Simulation summary

Calculations on Ni₄Al₃Si (space group R3, #146) with r²SCAN yield a calculated band-gap energy of 0.00 eV.
With r²SCAN, we obtain for Cs2B9C2N7 (space group Amm2) a formation enthalpy of -1.06 eV per atom.
With VASP (PBE, initial state), we obtain for the HO–Si–S–Si(CH₂)–OH surface dimer under +0.5% strain an O 1s CLS of 0.22 eV, a left-atom Si 2p BE shift of 1.09 eV and a Si 2p binding energy shift of the right atom of 0.37 eV.
With r²SCAN, we obtain for Sr₅La₇Cu₁₂O₃₆ (space group C2, #5) a magnetic moment per atom of 0.00 Bohr magnetons per atom.
With r²SCAN, we obtain for Gd₂Ni₄GaP₃ (space group P4mm, #99) a magnetic moment per atom of 0.01 Bohr magnetons per atom.
Calculations on AlN, doped with 10^16.5 cm⁻³ Mg, grown at 650 °C with anion share 1 and 10^0 bar of hydrogen, annealed at 650 °C with HSE (33% exact exchange) (remark: hydrogen from H2 or its compound with the anion, whichever gives it the lower chemical potential) yield an EA − EV of 0.908 eV.
Calculations on LiMgHf₂Al₂ (space group P-4m2, #115) with GGA-PBE yield a formation enthalpy of -0.10 eV per atom.
Calculations on BaAgGe(10-13) (space group P6₃/mmc, #194) with r²SCAN yield a γ_surf of 0.71 J m⁻².
Calculations on Zn₄Te₃Se (space group P-43m, #215) with r2SCAN+D4 yield a formation enthalpy of -0.61 eV per atom.
Calculations on PuPd₂ (space group I4/mmm, #139) with GGA-PBEsol yield a magnetic moment per atom of 0.00 Bohr magnetons per atom.
Calculations on silver(111) (space group Fm-3m, #225) with r²SCAN yield a workfunction of 4.41 eV. Experimentally, the (111) surface of Ag (Fm-3m) has a work function of 4.42 eV (single crystal, (111) face).
With r2SCAN+rVV10, we obtain for RbSiHSe(001) (space group P2₁/m, #11) a γ_surf of 0.18 J m⁻².
Calculations on hydrogen in an interstitial position in BaGd₃Pt₄ (space group Pmmn, #59) with r²SCAN yield an Eb of one added H atom of 0.25 eV, a change in cell volume induced by one extra hydrogen atom of 13.1 Å³ and a change in total cell magnetisation on addition of one hydrogen atom of -58.94 Bohr magnetons.
Calculations on KPbF₃ (space group R3c, #161) with r²SCAN yield a formation enthalpy of -2.71 eV per atom.
Calculations on K₃W₂Co₄As₆(001) (space group Immm, #71) with r²SCAN yield a γ_surf of 0.67 J m⁻².
Calculations on Nb₃Sn₇(001) (space group P-1, #2) with r2SCAN+rVV10 yield a γ_surf of 0.66 J m⁻².
With r²SCAN, we obtain for interstitial H in SrYPd6 (space group P4/mmm) an Eb of one added H atom of 0.56 eV, a change in cell volume induced by one extra hydrogen atom of 2.8 Å³ and a change in total cell magnetisation on addition of one hydrogen atom of 0.00 Bohr magnetons.
Calculations on the NV⁻ center in diamond under (+2, +0.6, 0)% strain with PBE spin-spin tensor yield a D of 2803 MHz.
Calculations on Hf₂Te (space group I4/mmm, #139) with r2SCAN+rVV10 yield a volume per atom of 21.5 A^3/atom.
Calculations on Zr₂RePd(211) (space group Fm-3m, #225) with r2SCAN+rVV10 yield a γ_surf of 2.51 J m⁻².
Calculations on Ca₂PbZr₃N₄ (space group R-3m, #166) with r²SCAN yield a magnetic moment per atom of 0.00 Bohr magnetons per atom.
Calculations on rock salt yttrium monotelluride (space group Fm-3m, #225) (compare: structure) with LDA against the same structure yield a total energy in the local density approximation minus that of the lower structure in the attempt's report of 38 meV/atom.
With VASP (PBEsol), we obtain for 47% GaAs-alloyed InAs:Zn (N_Zn = 10^19.3 cm⁻³, T_growth = 700 °C, anion share = 0.8) a log₁₀ of the hole density in cm⁻³ of 19.30, an EA − EV of 0.0181 eV, a log10 of the solid solubility limit in atoms/cm³ of 20.59 and a supersaturation expressed as a chemical potential difference of -0.574 eV.
With r²SCAN, we obtain for NdAsO4 (space group P6222) a formation enthalpy of -2.51 eV per atom.
Calculations on Rb2Pd3S4 (space group Fmmm) with r²SCAN yield a volume per atom of 25.0 A^3/atom.
Calculations on CsCl-type ScZn with r²SCAN yield a mass density of 4.96 g/cm³, a formation energy with respect to competing phases of -56 meV/atom, an E_coh of 3.16 eV per atom and a total DOS at the Fermi energy of 0.75 per eV per atom.
Calculations on Mg8Pt4B (space group Fd-3m) with r²SCAN yield a formation enthalpy of -0.70 eV per atom.
Calculations on CsCl-type cesium fluoride with r²SCAN yield a volume per atom of 24.0 A^3/atom. Experimentally, CsF (Fm-3m) has a volume of 27.11 Å³/atom (diffraction).
Calculations on fluorite-type barium bromide with HSE yield a calculated band-gap energy of 5.79 eV.
Calculations on hydrogen in an interstitial position in Ir₂Ga₉ (space group Pc, #7) with r²SCAN yield an Eb of one added H atom of -0.28 eV, a change in cell volume induced by one extra hydrogen atom of 3.2 Å³ and a change in total cell magnetisation on addition of one hydrogen atom of 0.00 Bohr magnetons.
Calculations on KGaH₂ (space group P3₁21, #152) with r²SCAN yield a magnetic moment per atom of 0.00 Bohr magnetons per atom.
With r²SCAN, we obtain for Pd₃Bi₂S₂(100) (space group I2₁3, #199) a γ_surf of 0.64 J m⁻².